* TiPtPdAu [I-4m2]: r2SCAN average volume per atom 15.5 Å^3/atom
* D023 TiAl3 [I4/mmm]: PET-OMat-S (machine-learned potential) average volume per atom 15.8 Å^3/atom
* PNBr2 [Cmc21]: HSE06+D3 average volume per atom 29.2 Å^3/atom [observed: PNBr2 (Pnma): volume 26.67 Å³/atom (diffraction)]
* rhombohedral SrNiCu₂ [R3m, rhombohedral]: r2SCAN average volume per atom 19.1 Å^3/atom
* Nb2Ta2Co6AgIr [R3m], 2 + 2 superlattice: PBEsol average volume per atom 13.3 Å^3/atom
* monoclinic Zr₈TeSe₂S [P2/m, monoclinic], m/n superlattice, m = 2, n = 2: HSE06 average volume per atom 21.9 Å^3/atom
* hexagonal Ti₂SeS [P6̄m2, hexagonal], m/n superlattice, m = 1, n = 1: TM average volume per atom 15.7 Å^3/atom
* tetragonal B₂AsP [P4̄m2, tetragonal], m/n superlattice, m = 2, n = 2: PBEsol average volume per atom 12.6 Å^3/atom